Calculated properties

crystal	symmetry	system	method	remark	result	measured
W17O47	P2/m, no. 10	-	r²SCAN+U	the magnetic order is undecided	magnetic moment per atom 0.0 Bohr magnetons per atom	-
T′-Sm2CuO4	I4/mmm	-	r2SCAN meta-GGA	-	mass density 7.77 g/cm^3; decomposition energy ΔE_d (compound minus competing phases) -15 meV atom⁻¹	-
Rb2CdSnTe4	I-42m, no. 121	-	a thermal average over PBEsol's bands (fitted to HSE06's, with spin-orbit coupling)	-	conduction-band conductivity mass m*_σ based on HSE06 band energies 0.397 m0	-
Li5InS4	P21/m, no. 11	temperature: 300	Boltzmann equation in r²SCAN+rVV10	-	mean fractional phonon linewidth at room temperature from r²SCAN Boltzmann transport calculations 27.94 %	-
TaO(PO4)	Pnma	-	r2SCAN meta-GGA	-	average volume per atom 15 Å^3/atom	TaO(PO4) (P21/c): volume 14.08 Å³/atom (diffraction)
KBrO4	Pnma	-	G0W0 with spin-orbit coupling	-	computed band gap 7.8 eV	-
layered perovskite distrontium iridium tetroxide	-	-	Meep, on r²SCAN	-	contrast for dense lines and spaces on the mask 99.8 %; best focus (BF) difference between two pitches on the photomask 15.3 nm	-
Li3TaO4	P2/c	-	HSE06 hybrid DFT	-	computed band gap 6.2 eV	Li3TaO4 (alloy, Fm-3m): band gap 4.65 eV
TlIBr	I4/mmm, no. 139	-	r²SCAN+rVV10	-	compression modulus 15 GPa	-
hexagonal LiBH4	P63mc	-	HSE06 hybrid DFT	-	computed band gap 8.1 eV	-
Ti9SnO20 (010)	C2/m, no. 12	-	r2SCAN meta-GGA	-	specific surface energy 0.7 J m⁻²	-
Y5GeSi2	I4/mcm, no. 140	-	r2SCAN meta-GGA	-	enthalpy of formation -0.8 eV/atom	-
BeSiAsP	Cc, no. 9	-	Boltzmann equation in r²SCAN	-	Wigner coherence term as a fraction of the total lattice thermal conductivity at room temperature (r2SCAN, Boltzmann transport) 0.09 %; ratio of κ_L in the most conductive direction to that in the least conductive at room temperature (Boltzmann transport, r²SCAN) 1.09; smallest principal value of the lattice thermal conductivity tensor at room temperature from the Boltzmann transport equation with r²SCAN 73.36 W/(m·K); mean phonon Γ/ω (r2SCAN, 300 K) 0.3 %; isotropic average of the lattice thermal conductivity at room temperature at the r2SCAN level 76.01 W/(m·K)	-
chalcopyrite MgSnAs2	I-42d, no. 122	-	r2SCAN meta-GGA	-	effective hole mass m_h* along the direction of largest mass 0.56 m0; VB1–VB2 splitting at the VBM 0.09 eV; smallest energy separation to the next band among states near the valence band maximum 0.02 eV; abs(E_v↑ − E_v↓) 0.00 eV	-
BiIn4Te3	I4/mmm	-	r²SCAN+rVV10, with independent particles	-	imaginary part of the film's refractive index at 193 nm 1.81; n_film(193 nm) 1.21; film thickness required to reach an optical density of 3 at 193 nm 61 nm	-
SrSb3O6	R-3, no. 148	-	r2SCAN meta-GGA	-	visible light transmittance of a film 10 nm thick 92 %; localised surface plasmon Q factor (−ε_1/ε_2) for 633 nm light 0.00; reflectivity R(λ = 633 nm) 11 %; ΔR between polarizations at 633 nm 12 points	-
Bi7O5F11	C2	-	r2SCAN meta-GGA	-	enthalpy of formation -2.2 eV/atom	-
magnesium zirconate (MgZrO3)	R3c, no. 161	-	r²SCANh	-	computed direct gap E_g^dir 6.26 eV; mass density 4.76 g/cm^3; decomposition energy ΔE_d (compound minus competing phases) 50 meV atom⁻¹	-
LiAlTe2	I-42d	(110) surface	r²SCAN+rVV10	-	specific surface energy 0.5 J m⁻²	-
HgAs2O6	P-31m, no. 162	-	r2SCAN meta-GGA	-	energy separation to the next conduction band at the CBM 4.07 eV; smallest energy separation to the next band among states near the valence band maximum 0.00 eV; m_h* along the lightest direction 0.74 m0; effective hole mass m_h* along the direction of largest mass 1.33 m0; abs(E_v↑ − E_v↓) 0.00 eV; VB1–VB2 splitting at the VBM 0.04 eV	-
BaCu3Ga2	Cmmm, no. 65	-	r2SCAN meta-GGA	-	average volume per atom 18 Å^3/atom	-
HfSnO4	P2/c, no. 13	temperature: 600, bands: hse06, carriers: electrons, doping: 19	strained cells' levels (r²SCAN, without spin-orbit coupling)	-	conduction-band deformation potential 7.1 eV	-
chalcopyrite CuBSe2	I-42d, no. 122	-	an independent-particle absorption spectrum (r²SCAN, shifted to HSE06's gap)	-	theoretical maximum solar cell efficiency for a film 50 nm thick 1.4 %; computed energy of the absorption threshold above the fundamental gap 0.66 eV	-
Sr4Rh3C5	C2/m, no. 12	-	r2SCAN meta-GGA	-	photon-energy span of the hyperbolic band 0.35 eV; C* 1; CIE 1976 lightness (L*) 67.3; a* (redness/greenness) -1; CIE b* 1; smallest principal plasma frequency ħω_p 0.36 eV	-